DFT results

Crystal & Space group & System & Theory & Remark & Result & lab value \\
\hline
tetradymite-type Sb$_2$SeTe$_2$ & - & sheared by +2.25% between the [1$\bar{1}$00] and [0001] axes & rVV10 & without LO-TO splitting & top optical phonon 168 cm-1 & unstrained Sb2SeTe2 (rhombohedral tetradymite-type, R-3m): highest zone-centre phonon = 168 cm⁻¹ (300 K, polarised micro-Raman) \\
Heusler Co$_2$MnGa & - & (111) in-plane biaxial strain of +2% & TPSS & - & net moment 1.04 μB/atom & unstrained Co2MnGa (L21, Fm-3m): saturation moment per atom = 1.01 μB (spontaneous magnetisation at 4.2 or 5 K) \\
Mg4ZnO5 & Immm & at 8 GPa & PBEsol & without LO-TO splitting & top optical phonon 639 cm-1 & - \\
KAgSbCl$_6$ & C2, #5 & - & PBEsol & - & volume 30.0 Å³/atom & - \\
La4TeSe3S2 & Pm & - & r2SCAN+D3(BJ) & - & mean distance from Te to its 3 nearest neighbours 3.089 Å; mean distance from Se to its 3 nearest neighbours 2.873 Å & - \\
Al$_2$Te$_5$ & I4/m, #87 & - & PET-OMAD-S+D3(BJ) (machine-learned potential) & - & energy of formation -0.24 eV/atom & - \\
MgO (magnesia) & - & - & DD-RSH-CAM & - & computed band gap 8.50 eV & band gap = 7.8 eV (magnesia) \\
LiHfRhPb & F$\bar{4}$3m, #216 & - & PET-OMAD-S (machine-learned potential) & - & energy of formation -0.47 eV/atom & - \\
VRuAgZn & F-43m & on the lattice of VRuRhZn & EV93 & - & computed band gap 0.00 eV & - \\
Au2 Hg1 S1 Se3 Sn1 & Cm & - & r2SCAN & doubtful: this method may have relaxed the cell to another structure than the given one; without LO-TO splitting & top optical phonon 319 cm-1 & - \\
NOClF$_4$ & I4cm, #108 & 3 GPa & rVV10 & without LO-TO splitting & top optical phonon 2153 cm-1 & - \\
MgYCuAsP & Cm, #8 & - & LDA & - & energy of formation -0.90 eV/atom & - \\
CsRb$_2$MgI$_5$ & Immm, #71 & - & PET-OMat-S (machine-learned potential) & - & volume 48.5 Å³/atom & - \\
Na$_2$BeGeSe$_2$S$_2$ & C2, #5 & - & PBEsol & doubtful & mean electron mass 1.94 m_e & - \\
In$_7$Sn$_2$ & P$\bar{3}$1m, #162 & (11$\bar{2}$0) in-plane biaxial strain of -0.8% & r2SCAN & - & lattice constant a 5.836 Å; lattice constant c 7.965 Å; density 7.303 g/cm³; mean distance to the nearest neighbour 3.291 Å; shortest distance from Sn to its first shell of neighbours 3.294 Å; longest distance from Sn to its first shell of neighbours 3.399 Å & - \\
In3AlP4 & R3m & - & HSE06 & - & computed smallest direct gap 1.849 eV & In3AlP4 (alloy, P63mc): band gap = 2.05 eV (nanostructure, 300 K, cathodoluminescence) \\